Formula	Space group	System	experiment	Functional	Remark	Result
Co<sub>8</sub>MoTa<sub>2</sub>Ti	P3m1, No. 156	-	-	PBEsol	-	density 11.35 g/cm³; average distance from each atom to its closest neighbor 2.442 Å; unit cell dimension a 4.666 Å; unit-cell edge length c 7.586 Å; mean bond length between the Mo site and its 16 nearest neighbours 2.756 Å
ScAlO3	R32	-	-	AM05	doubtful	conduction-band effective mass 1.81 mₑ
18R-zinc sulfide	-	R3m starting geometry (form 1)	ZnS (phase not stated): band gap = 3.66 eV (300 K)	HSE06	-	calculated band gap 3.27 eV
Ga<sub>4</sub>As<sub>3</sub>F<sub>3</sub>	C2, No. 5	-	-	PBE	-	density 4.715 g/cm³; average distance from each atom to its closest neighbor 2.114 Å; unit cell dimension a 11.52 Å; lattice constant b 6.045 Å; unit-cell edge length c 6.218 Å; conventional-cell β 114.2 deg
boron nitride (BN)	Fmm2, No. 42	(010)-plane biaxial strain: +1.5%	unstrained BN (hexagonal layered, P63/mmc): band gap = 6.08 eV (two-photon excitation spectroscopy)	rev-vdW-DF2	-	calculated band gap 3.29 eV
Ni3Fe	I4/mmm	+1.2% biaxial strain in the (001) plane	-	PBEsol	-	unit cell dimension a 3.526 Å; unit-cell edge length c 6.872 Å; density 9.014 g/cm³; average distance from each atom to its closest neighbor 2.462 Å; shortest bond length from Ni to its first coordination sphere 2.462 Å; first-shell Ni bond distance (max.) 2.493 Å
edgarbaileyite (Hg<sub>6</sub>Si<sub>2</sub>O<sub>7</sub>)	-	ε_[100] = -0.8%, uniaxial	unstrained Hg6Si2O7 (C2/m): volume = 16.74 Å³/atom (diffraction)	PBE+D3(BJ)	-	mean atomic volume 17.2 A^3/atom
SnCd<sub>2</sub>S<sub>2</sub>Te	Imm2, No. 44	-	-	PET-OMat-S (machine-learned potential)	-	formation energy per atom -0.38 eV per atom
TlCdAg<sub>2</sub>	Pmm2, No. 25	ε_[100] = -3%, uniaxial	-	PBEsol	-	density of states within about 0.2 eV of the Fermi energy 0.322 states/eV per atom
YRu3SnSi	P-6m2	-	-	PBEsol	-	density of states within about 0.2 eV of the Fermi energy 0.967 states/eV per atom; spin polarization P close to the Fermi level -7.47 %; maximum local spin moment 0.106 μB
AlGa<sub>2</sub>PAs<sub>2</sub>	I-4m2, No. 119	(100)-plane biaxial strain: -2.4%	-	GW (G₀W₀@PBE)	-	calculated minimum direct energy gap 1.799 eV
HgCdSSe	R3m, No. 160	under 1 GPa pressure	-	PBEsol	-	lowest zone-center optical phonon frequency (negative if imaginary) 26.91 cm⁻¹
TiSi<sub>4</sub>C<sub>5</sub>	R3m, No. 160	under 6 GPa pressure	-	r2SCAN	-	hole conductivity effective mass (directional harmonic mean) 0.704 mₑ
InLiK<sub>2</sub>Cl<sub>6</sub>	P4/mmm, No. 123	-	-	PBEsol	-	elastic stiffness coefficient c<sub>33</sub> 28.01 GPa; elastic stiffness coefficient c<sub>44</sub> 2.21 GPa; hole conductivity effective mass (directional harmonic mean) 1.605 mₑ
ZrPb<sub>4</sub>O<sub>6</sub>	R-3c, No. 167	-	-	SevenNet-l3i5 (machine-learned potential)	-	mean atomic volume 17.1 A^3/atom
SnSiC<sub>2</sub>	P3m1, No. 156	-	-	r2SCAN	without LO-TO splitting	highest optical phonon frequency at Γ 806 cm⁻¹
RuCr<sub>3</sub>Hf<sub>2</sub>	P6<sub>3</sub>/mmc, No. 194	-	-	PBE	-	mean atomic volume 15.2 A^3/atom
trirutile-type lithium hexafluorotitanate	-	uniaxially strained by -1.5% along [100], zero transverse strain	-	B3LYP	-	calculated minimum direct energy gap 6.819 eV
PdCoFe<sub>2</sub>	P4/mmm, No. 123	-	-	PBE	-	unit cell dimension a 2.747 Å; unit-cell edge length c 6.744 Å; density 9.038 g/cm³; average distance from each atom to its closest neighbor 2.518 Å; shortest bond length from Co to its first coordination sphere 2.460 Å; first-shell Co bond distance (max.) 2.747 Å
Ti<sub>3</sub>HfO<sub>8</sub>	Immm, No. 71	ε_[010] = -1%, uniaxial	-	MACE-MPA-0+D3(BJ) (machine-learned potential)	-	strain energy per atom 1.384 meV per atom; uniaxial normal stress (compression negative) -4.066 GPa
Al<sub>3</sub>In<sub>2</sub>SbAs<sub>4</sub>	Cm, No. 8	-	-	MACE-MPA-0 (machine-learned potential)	-	mean atomic volume 26.6 A^3/atom
Ta<sub>4</sub>Eu<sub>5</sub>O<sub>15</sub>	P-3m1, No. 164	-	-	PBE+U	-	mean atomic volume 13.7 A^3/atom
Al<sub>2</sub>PtTa	Pmc2<sub>1</sub>, No. 26	ε_[001] = -1%, uniaxial	-	PBEsol	-	unit cell dimension a 4.533 Å; lattice constant b 5.704 Å; unit-cell edge length c 4.813 Å; density 11.48 g/cm³; average distance from each atom to its closest neighbor 2.704 Å; shortest bond length from Ta to its first coordination sphere 2.732 Å
NbHfPb<sub>2</sub>O<sub>6</sub>	P4/mmm, No. 123	under 5 GPa pressure	-	PBE	-	unit cell dimension a 4.079 Å; unit-cell edge length c 8.175 Å; density 9.546 g/cm³; average distance from each atom to its closest neighbor 2.199 Å; mean bond length between the Nb site and its 6 nearest neighbours 2.030 Å